Computed values

| Formula | Symmetry | Case | Theory | Remark | Calculated VBM–CBM gap [eV] | lab value |
|---|---|---|---|---|---|---|
| FeCo6Ge | P-6m2 | - | r²SCAN | - | 0.00 | - |
| CdZn3Te4 | I-42m | - | HSE06+D3 | - | 2.18 | - |
| HgZn15Ta8N24 | P1 | - | r2SCANh | - | 3.22 | - |
| trirutile cobalt tantalate | - | - | HSE06 | - | 3.88 | band gap = 3.22 eV (trirutile, powder, UV-Vis diffuse reflectance) |
| Pt3Ru(SO4)4 | P-1 | - | HSE06 | - | 3.02 | - |
| Na3Zn2O4 | Pnnm | - | HSE06 | - | 0.00 | - |
| 6-manganese tetraphosphide | - | - | HSE06 | - | 1.63 | band gap = 0.54 eV (triclinic 6-layer (6L), single crystal, 300 to 420 K, thermal gap, twice the resistivity activation energy, resistivity vs temperature) |
| Mo16Ni31Sb | Fmm2 | - | r²SCAN | - | 0.00 | - |
| RbNbSBr4 | C2 | - | G0W0 with spin-orbit coupling | - | 3.21 | - |
| Ge2TeS | Pmc2_1 | - | HSE06 | - | 1.10 | - |
| TlTiWO5F | Ima2 | - | r²SCAN | - | 3.39 | - |
| wurtzite indium(III) phosphide | P6_3mc | - | r2SCAN+rVV10 | - | 1.13 | InP (P63mc): band gap = 1.42 eV (nanostructure, 300 K, photoluminescence) |
| RbNdW2O8 | C2/c | - | DD-r2SCANH | 4f levels left out | 6.25 | - |
| β-mercuric sulfide | - | start: HSE06 | GW (G0W0@HSE06) | - | 0.48 | HgS (F-43m): optical gap = 0.54 eV (film, absorption edge from transmission and reflection) |
| Ga3SiCN3 | Pm | - | HSE06+D3 | - | 4.03 | - |
| Ag2HgI2 | C2/m | - | HSE06 | - | 1.42 | - |
| rutile SnO2 | P42/mnm | - | HSE06 | - | 2.56 | band gap = 3.6 eV (n-type) |
| silver tellurate | C2/c | - | HSE06 | - | 1.25 | - |
| BeGeAsP | Cc | - | G0W0 with spin-orbit coupling | - | 1.54 | - |
| Mg2ZnO3 | P-3m1 | - | HSEsol | - | 5.09 | - |
| Al31Si16BiTe16 | P2 | - | HSEsol | - | 0.93 | - |
| MgZn4S5 | P3m1 | - | HSE06 | - | 3.50 | - |
| LaNiGe2 | Cmcm | - | r²SCAN | - | 0.00 | - |
| Cd(C5H3O2N2)(N3) | P2_1/c | - | r²SCAN | - | 2.28 | - |